DFT results

Q: What does DFT-r2SCAN give for Mo substituting for Ti (Mo_Ti) in B1 titanium carbide (site fraction 1/16)?
A: The unit cell dimension a is 4.332 angstrom, the average distance from the dopant site to its 6 nearest neighbors is 2.161 angstrom and the ΔV_atom/V_atom is -0.088 %.

Q: What does DFT-r2SCAN give for Sn substituting for Bi (Sn_Bi) (3-fold site) in alpha-Bi2Pd (12.5% Sn doping)?
A: The D(E) averaged from about 0.4 eV below to about 0.4 eV above EF is 0.419 states/eV per atom.

Q: What does PBE+D3(BJ) give for S substituting for Br (S_Br) in ruthenium(III) bromide [No. 193] (site fraction 1/18)?
A: The D(E) averaged from about 0.4 eV below to about 0.4 eV above EF is 0.660 states/eV per atom.

Task: estimate the PBE+D3 result for the sodium lithium sulfide NaLiS [No. 216].
Answer: Hill-averaged shear modulus GH 16.83 GPa, Young's modulus E in the Hill approximation 43.59 GPa, stiffness matrix element C11 68.08 GPa, stiffness matrix element C12 19.02 GPa, stiffness matrix element C44 13.03 GPa and Voigt-Reuss-Hill Poisson ratio ν_VRH 0.295

Task: estimate the DFT-PBEsol result for the (1 1 0) zinc blende cadmium sulfide surface (6.3 Å thick layer).
Answer: ionization potential (IP) 5.95 eV
As measured, CdS (phase not stated) has an ionisation energy of 6.7 eV (single crystal, (110) face, 1x1 surface).

Q: What does MACE-MPA-0 (machine-learned potential) give for a neutral vacant O site (Va_O) (site 1 of 8) in lanthanum scandium tantalum oxide LaScTa2O8 [No. 8] (24-atom host supercell, chemical potentials taken from the elemental phases)?
A: The defect formation enthalpy ΔHf is 6.02 eV.

Q: What does DFT-PBE give for the nickel chromium telluride NiCr2Te4 [No. 12]?
A: The closest atom–atom distance is 2.684 angstrom.

Task: estimate the DFT-PBE result for a neutral vacant O site (Va_O) in α-LiFeO2-type lithium indium oxide (biaxially strained by +1.2% in the (001) plane, cell of 32 atoms).
Answer: calculated max. energy gap near EF 0.729 eV and calculated energy gap between occupied and unoccupied states 0.729 eV
In the lab, undoped LiInO2 (tetragonal, I41/amd) shows a band gap of 4.0 eV (powder, UV-vis diffuse reflectance).

Task: estimate the DFT (LDA) result for SnGe3Si8 [No. 5] (remark: doubtful: it relaxed to a cell whose proportions differ from the given one's by over 8%).
Answer: CBM effective mass 0.27 m₀

Q: What does PBE+D3(BJ) give for As substituting for S (As_S) (site 3 of 4) in niobium tungsten sulfide NbW3S8 [No. 25] (site fraction 1/16)?
A: The unit cell dimension a is 3.183 angstrom, the b-axis lattice constant is 12.11 angstrom, the unit-cell parameter c is 5.525 angstrom, the average distance from the dopant site to its 3 nearest neighbors is 2.609 angstrom and the ΔV_atom/V_atom is 0.642 %.

Task: estimate the PET-MAD-S 1.6 (machine-learned potential) result for the (1 1 0) facet of LaBi2 intermetallic [No. 64] (4.6 Å thick layer).
Answer: surface energy γ 0.40 J m-2

Q: What does DFT-PBEsol give for SnPb3C2Ge2 [R3m] (remark: doubtful: the cell and its end members may not have kept one structure)?
A: The energy relative to the composition-weighted average of Pb2CGe and Sn2CGe in their R3m forms is -40.09 meV per atom.

Q: What does DFT-PBE give for the (0 1 0) facet of titanium niobium oxide TiNbO4 [No. 65] (10.1 Å thick layer)?
A: The work function is 4.14 eV.

Task: estimate the DFT-r2SCAN result for a nanosheet of tetragonal iron telluride [No. 129] (number of layers: 4).
Answer: calculated VBM–CBM gap 0.00 eV

Task: estimate the DFT-PBEsol result for Au4PbSiP2Sb2 [No. 38].
Answer: volume per atom 22.9 A^3/atom

Q: What does DFT-r2SCAN give for Fe substituting for Pd in PdCd3 [Pm-3m] (1 in 8)?
A: The D(E) averaged from about 0.4 eV below to about 0.4 eV above EF is 0.341 states/eV per atom, the spin polarization P close to the Fermi level is -10.19 % and the maximum local spin moment is 2.922 Bohr magnetons.

Task: estimate the DFT-PBEsol result for the (010) surface of GeSi2N4 [P21/m] (5.9 Å film).
Answer: avg. NN distance rNN 1.699 angstrom, slab thickness between the outermost nuclei 4.980 angstrom and closest atom–atom distance 1.619 angstrom

Task: estimate the DFT-PBEsol result for In substituting for Sn in SnGe4Si [P3m1] (1 in 4).
Answer: unit cell dimension a 4.061 angstrom, unit-cell parameter c 10.13 angstrom, average distance from the dopant site to its 4 nearest neighbors 2.570 angstrom and ΔV_atom/V_atom -0.531 %

Q: What does DFT-HSE06 give for ScSbSe2Te [No. 160]?
A: The calculated VBM–CBM gap is 1.00 eV.

Task: estimate the DFT-PBEsol result for a neutral native Cu interstitial (Cu_i) in 2H-copper indium oxide [No. 194] (32-atom host supercell, chemical potentials taken from the elemental phases).
Answer: defect formation enthalpy ΔHf 2.01 eV

Task: estimate the HSE06@PBE result for a nanosheet of 2H epsilon-gallium selenide (number of layers: 2).
Answer: calculated VBM–CBM gap 2.22 eV
As measured, GaSe (trilayer, P-6m2) has a band gap of 2.3 eV (few layers, film, 3 layers, scanning tunnelling spectroscopy).

Task: estimate the r2SCAN+SOC result for the (1 1 0) α-thorium disilicide surface (4.3 Å thick layer) (remark: doubtful: it includes the strain energy of another functional's geometry).
Answer: surface energy γ 1.09 J m-2

Task: estimate the DFT-PBE result for the (111) surface of PdAl2 [Fm-3m] (10.3 Å film).
Answer: surface energy γ 1.09 J m-2

Task: estimate the MS2 result for a sheet of SnGeTe2Se2.
Answer: D(E) averaged from about 0.4 eV below to about 0.4 eV above EF 0.355 states/eV per atom